DFT results

We ran isotropic Eliashberg theory in r2SCAN on TmTa2B6 (P6/mmm) and found that its superconducting temperature by isotropic Eliashberg theory is 0.5 K. When trigonal K$_{3}$PdAu$_{5}$ (P-3m1) is calculated with DFT-r2SCAN, the ratio of the second-greatest to the greatest of the three principal plasma energies is 1, the share of sunlight that a flat surface absorbs is 44 % and the redness a* less yellowness b* is 5.0. When Th3P4-type La$_{3}$Se$_{4}$ is calculated with r2SCAN, at 300 K with vibrations, the volume at 300 K with vibrations by r2SCAN is 27.37 Å³ per atom. As measured, it has a volume of 26.45 Å³/atom (diffraction). We ran DFT-HSE06 on Mg2Ti2XeF14 (P-1) (remark: relaxed again into space group C2/m, with a volume 9% larger than its try's) and found that its frequency of the strongest Raman line in HSE06 is 528 cm⁻¹, its scattering efficiency of the strongest Raman line above 50 cm⁻¹ in HSE06 is 44.0 10⁻⁹ per cm and steradian, its scattering efficiency of all the Raman lines above 50 cm⁻¹, longitudinal ones aside, in HSE06 is 133.2 10⁻⁹ per cm and steradian, its share of the strongest Raman line in the spectrum's area, in HSE06 is 33 % and its highest vibration at Γ, without the longitudinal shift, in HSE06 is 721 cm⁻¹. When the (311) surface of spinel MnCr2S4 (Fd-3m) is calculated with DFT-r2SCAN, the ionization potential is 5.48 eV. When tetragonal Ca$_{2}$MgB$_{2}$N$_{4}$ (I-42d) is calculated with DFT-PBEsol, the shear modulus is 39 GPa and the Young's modulus is 102 GPa. We ran MPB, on r2SCAN with the gap of HSE06 on orthorhombic Hf$_{4}$TiSn$_{3}$O$_{16}$ (Immm) and found that its shortest wavelength at which a waveguide's dispersion is anomalous is 590 nm. When orthorhombic SnICl (Pnma) (carriers: electrons) is calculated with HSE06 with spin-orbit coupling where it matters, at 300 K, the density-of-states mass of the electrons in HSE06 is 1.42 mₑ. When the orthorhombic ScAlGe (130) surface (Cmcm) is calculated with DFT-r2SCAN, the surface energy is 0.95 J/m2. When rhombohedral Ti$_{7}$N$_{6}$ (R-3) is calculated with DFT-r2SCAN, the density is 5.26 g/cm³, the energy above competing phases is 3 meV/atom, the cohesive energy is 6.59 eV/atom and the states at Fermi level is 0.36 per eV per atom. When the (10-10) surface of cinnabar-type HgSe (P3121) is calculated with r2SCAN+rVV10, the surface energy is 0.32 J/m2. We ran r2SCAN+rVV10 on monoclinic CsRb$_{4}$SnP$_{3}$ (C2/m) and found that its density is 3.82 g/cm³, its energy above competing phases is 39 meV/atom and its cohesive energy is 2.48 eV/atom. When trigonal Cu$_{3}$ScGa$_{2}$O$_{6}$ (P-3m1) is calculated with DFT-HSE06 (remark: with a line 85% as strong at 621 cm⁻¹), the frequency of the strongest infrared line in HSE06 is 394 cm⁻¹. When 2H-SiC (P6$_{3}$mc) (carriers: electrons) is calculated with PBEsol, with the gap widened to HSE06's, the electronic permittivity with the gap widened to HSE06's is 6.4 and the static permittivity with the gap widened to HSE06's is 9.8. When orthorhombic RaAu (Pnma) is calculated with DFT-r2SCAN, the volume is 36.2 Å³/atom. When trigonal Nb$_{3}$TeI$_{3}$Cl$_{4}$ (P3m1) is calculated with r2SCAN+rVV10, the volume is 28.3 Å³/atom. When trigonal MoO$_{2}$F (P3$_{1}$21) is calculated with r2SCAN+rVV10, from the Fermi surface, the mean plasma frequency is 4.02 eV. We ran Boltzmann equation in PET-MAD, on a structure that the potential relaxed and DFT didn't on trigonal CaZnAl$_{2}$SnP$_{4}$ (P3m1) (temperature: 300) and found that its share of the lattice thermal conductivity that is tunnelling between modes at 300 K by the Boltzmann equation in a learned potential is 0.96 %, its share of the heat-carrying phonons' scattering that is by four-phonon collisions at 300 K by the Boltzmann equation in a learned potential is 7.3 %, its free path beyond which half of the heat is carried at 300 K by the Boltzmann equation in a learned potential is 51.0 nm, its lattice thermal conductivity along a at 300 K by the Boltzmann equation in a learned potential is 15.79 W/(m K), its lattice thermal conductivity along b at 300 K by the Boltzmann equation in a learned potential is 15.79 W/(m K) and its lattice thermal conductivity along c at 300 K by the Boltzmann equation in a learned potential is 4.42 W/(m K). When tetragonal Cu$_{2}$BeSiSe$_{4}$ (I-42m) is calculated with AMSET without the carriers' screening of phonons (r2SCAN's bands fitted to HSE06's, with spin-orbit coupling), the mobility of holes at 600 K by AMSET is 45 cm²/(V s), the peak power factor with holes at 600 K by AMSET is 17.7 μW/(cm K²), the Seebeck coefficient with 10¹⁹ holes per cm³ at 600 K by AMSET is 384 μV/K, the peak figure of merit with holes at 600 K for an assumed lattice is 0.66, the mobility of holes at 600 K by AMSET along the second-best axis is 44 cm²/(V s) and the rate at which polar phonons scatter holes in the pure crystal at 600 K is 54.5 per ps. We ran DFT-r2SCAN on the cubic MnRuSn (210) surface (F-43m) and found that its surface energy is 1.14 J/m2. We ran DFT-r2SCAN on V2MoRe (Fm-3m) and found that its shear modulus is 118 GPa and its Young's modulus is 310 GPa. We ran OFR2 on cubic Cr$_{3}$IrN (Pm-3m) and found that its volume is 11.2 Å³/atom. When the orthorhombic Hf$_{2}$TaPt$_{6}$ (001) surface (Cmcm) is calculated with DFT-r2SCAN, the work function is 4.35 eV. When tetragonal CuBe$_{2}$GaTe$_{4}$ (I-4) is calculated with DFT-r2SCAN, the formation energy is -0.39 eV/atom. We ran DFT-r2SCAN on rhombohedral Sc$_{2}$B$_{2}$O (R-3m) (spin-orbit: if heavy) and found that its resistivity at 300 K of a square wire 8 nm wide in r2SCAN, with any correction for spin-orbit coupling is 31.7 μΩ cm. When cubic Ac$_{3}$Au$_{3}$As$_{4}$ (I-43d) is calculated with DFT-r2SCAN, the formation energy is -1.03 eV/atom. When monoclinic CaB$_{2}$O$_{4}$ (C2/c) is calculated with DFT-r2SCAN, the calculated band gap is 5.98 eV. We ran r2SCAN+rVV10 on the monoclinic Cs$_{3}$AsTe$_{3}$ (102) surface (P2$_{1}$/c) and found that its surface energy is 0.25 J/m2. When NaPb4LaSe6 (I41/amd) is calculated with DFT-r2SCAN, the shear modulus is 25 GPa and the Young's modulus is 63 GPa. When chalcopyrite LiInTe2 (I-42d) (gap: G0W0, wavelength: 589, thickness: 500) is calculated with G0W0@r2SCAN, the calculated band gap by G0W0 to which the spectrum is moved is 2.74 eV. When LiInTe2 (I-42d) is measured, the band gap is 1.46 eV (chalcopyrite). We ran Boltzmann equation in r2SCAN on Be2PdSe3 (P42/mmc) (temperature: 300) and found that its mean lattice thermal conductivity in r2SCAN at 300 K is 30.9 W/(m K), its lattice thermal conductivity in its worst direction at 300 K by the Boltzmann equation in r2SCAN is 11.68 W/(m K), its ratio of the best direction's lattice thermal conductivity to the worst's at 300 K by the Boltzmann equation in r2SCAN is 3.46, its mean width of the phonons, as a share of their frequency, at 300 K by the Boltzmann equation in r2SCAN is 0.32 % and its share of the lattice thermal conductivity that is tunnelling between modes at 300 K by the Boltzmann equation in r2SCAN is 0.44 %. We ran DFT-r2SCAN on hexagonal HfTaN$_{2}$ (P6$_{3}$/mmc) and found that its volume is 11.0 Å³/atom.